Computed values

- La<sub>8</sub>In<sub>2</sub>Bi (space group #12): r2SCAN volume 33.4 Å³/atom
- YZnSi (space group I41md): r2SCAN volume 19.6 Å³/atom
- Pa<sub>2</sub>F<sub>9</sub> (space group #217): r2SCAN volume 14.0 Å³/atom
- SrIn2Sn3 (space group C2/c): r2SCAN volume 28.5 Å³/atom
- KMn(HSO<sub>4</sub>)(SO<sub>4</sub>)·2H<sub>2</sub>O (space group #1): r²SCAN+U volume 11.3 Å³/atom
- V<sub>2</sub>RuSi (space group #40): r2SCAN volume 12.7 Å³/atom
- TaNb6Sn (space group Pm-3): r2SCAN volume 18.5 Å³/atom
- AgCu<sub>3</sub>Ta<sub>4</sub>O<sub>12</sub> (space group #204): r2SCAN volume 11.1 Å³/atom
- orthorhombic Ca<sub>2</sub>Ge: r2SCAN volume 27.8 Å³/atom [measured: Ca2Ge (P63mc): volume = 31.39 Å³/atom (diffraction)]
- CeTh<sub>2</sub>PuS<sub>4</sub> (space group #10): r2SCAN volume 23.3 Å³/atom
- Sr10RhRu4O20 (space group I4/m): r2SCAN volume 13.7 Å³/atom
- Hf<sub>2</sub>TaSn (space group #123): r2SCAN volume 20.6 Å³/atom
- MgAgIn<sub>14</sub> (space group #123): r2SCAN volume 25.1 Å³/atom
- RbAuCl<sub>4</sub> (space group #15): r²SCAN+rVV10 volume 28.1 Å³/atom [measured: volume = 29.33 Å³/atom (diffraction)]
- Y3SbO7 (space group P-1): r2SCAN volume 13.2 Å³/atom
- ZnSc2S4 (space group Pnma): r2SCAN volume 20.7 Å³/atom
- NaV<sub>5</sub>Br<sub>12</sub> (space group #1): r²SCAN+U+rVV10 volume 26.2 Å³/atom
- InRuSbO<sub>6</sub> (space group #102): r2SCAN volume 11.7 Å³/atom
- RbCe<sub>2</sub>SbS<sub>8</sub> (space group #8): r²SCAN+rVV10 volume 25.9 Å³/atom
- Y<sub>7</sub>FeBr<sub>12</sub> (space group #2): r²SCAN+rVV10 volume 30.2 Å³/atom
- hcp Fe: r2SCAN volume 12.2 Å³/atom [measured: Fe (Im-3m): volume = 11.70 Å³/atom (8 K, diffraction)]
- Sc<sub>6</sub>SbAs<sub>2</sub>Te<sub>3</sub> (space group #12): r2SCAN volume 23.8 Å³/atom
- Bi14O20(SeO4) (space group P1): r2SCAN volume 16.9 Å³/atom
- Co4Ir3 (space group Immm): r2SCAN volume 12.5 Å³/atom